Formula; Symmetry; Case; Theory; Remark; Result; experiment
ordered ZnS₀.₄Se₀.₄Te₀.₂; R3m, No. 160; -0.8% biaxial strain parallel to (0001); PET-OMat-S (machine-learned potential); -; "energy relative to the unstrained cell 1.028 meV/atom; mean in-plane stress, positive in tension -0.912 GPa"; -
ZrMoS4; P-6m2; -0.8% biaxial strain in the (0001) plane; LDA; without LO-TO splitting; highest zone-center phonon 435 cm⁻¹; -
WZnSr₂O₆; P2₁/c, No. 14; -; LDA; -; "lattice constant a 5.561 Å; lattice constant b 5.548 Å; lattice constant c 9.599 Å; density 7.156 g/cm³; mean distance to the nearest neighbour 2.043 Å; β of the conventional cell 125.4 °"; a = 5.63, b = 5.606 Å (powder X-ray diffraction, on the paper's own axes)
ZrCaNa₂O₄; P-1, No. 2; -; GGA-PBE; doubtful; electron effective mass 1.41 electron masses; -
Sn₃CdO₄; P4mm, No. 99; -; GGA-PBEsol; doubtful: it includes the strain energy of another functional's geometry; formation energy -1.15 eV per atom; -
Co2PtNiSi4; Pm; -3% biaxial strain in the (001) plane; GFN1-xTB (tight binding); doubtful: it relaxed to a cell whose proportions differ from the given one's by over 8%; volume 13.4 Å³ per atom; -
corundum-type In₂O₃; R-3c, No. 167; -; PET-MAD-S 1.6 (machine-learned potential); -; bulk modulus 172 GPa; bulk modulus 215.1 GPa (hexagonal)
Ga₄Sb₃Bi; P-4m2, No. 115; -; PBE+D4; -; volume 29.8 Å³ per atom; -
MoCrC₂; P4/mmm, No. 123; -; revPBE; -; magnetic moment 0.47 μB per atom; -
VCo₂Si; Fm-3m, No. 225; at the lattice parameters of Co₂FeSi; GGA-PBE; -; lowest optical phonon at the zone centre (negative if imaginary) 236.8 cm⁻¹; -
Ta₃HfC₄; C2/m, No. 12; +2% biaxial strain parallel to (100); r²SCAN; -; volume 11.7 Å³ per atom; -
Si₄C₃Ge; Cm, No. 8; uniaxial strain ∥ [001]: -2%; GGA-PBEsol; -; "density of states within about 0.2 eV of the Fermi level 0.108 states/eV per atom; energy relative to the unstrained cell 4.588 meV/atom; uniaxial stress, positive in tension -5.676 GPa"; -
Eu2Rh3Zn2Al7; Cmcm; -; PBE+U; -; formation energy -0.59 eV per atom; -
SrAg2; Imma; +3% biaxial strain in the (001) plane, other dimensions held; r²SCAN; -; density of states within about 0.2 eV of the Fermi level 0.370 states/eV per atom; -
GaIn₂LuO₆; R3, No. 146; -; GGA-PBE; without LO-TO splitting; highest zone-center phonon 594 cm⁻¹; -
Sn₂ZrBa₃O₉; P-3m1, No. 164; -; SevenNet-l3i5 (machine-learned potential); -; "shear modulus (Hill average) 88.88 GPa; Young's modulus (Hill average) 221.5 GPa; elastic constant C11 262.2 GPa; elastic constant C12 85.54 GPa; elastic constant C13 87.86 GPa; elastic constant C33 261.6 GPa"; -
Th₃Ge₂; P4/mbm, No. 127; -2.25% biaxial strain parallel to (001); r²SCAN; -; lowest optical phonon at the zone centre (negative if imaginary) 62.11 cm⁻¹; -
TiK₂O₃; Immm, No. 71; -; PBE+U; -; electron effective mass 0.99 electron masses; -
CrO₃; Ama2, No. 40; -; r2SCAN+D3(BJ); doubtful; electron effective mass 6.61 electron masses; -
HgMn₃Te₄; P-43m, No. 215; at a pressure of 2 GPa; GGA-PBEsol; -; magnetic moment 1.82 μB per atom; -
ordered CdS₀.₇₅Se₀.₂₅; P3m1, No. 156; -; HSE06@PBE; -; calculated smallest direct gap 1.641 eV; -
CaTiO3; Pm-3m; on the lattice of SrTiO3; HSE; -; calculated band gap 3.16 eV; unstrained CaTiO3 (orthorhombic, Pnma): band gap 3.6 eV
K2CO3; P63/mmc; +3% uniaxial strain along [0001], other dimensions held; GGA-PBE; -; "energy relative to the unstrained cell 0.805 meV/atom; uniaxial stress, positive in tension 0.766 GPa"; -
orthorhombic perovskite TiBaO₃; -; -; GW (G₀W₀@PBE); -; calculated band gap 4.05 eV; TiBaO3 (tetragonal, P4mm): band gap 3.3 eV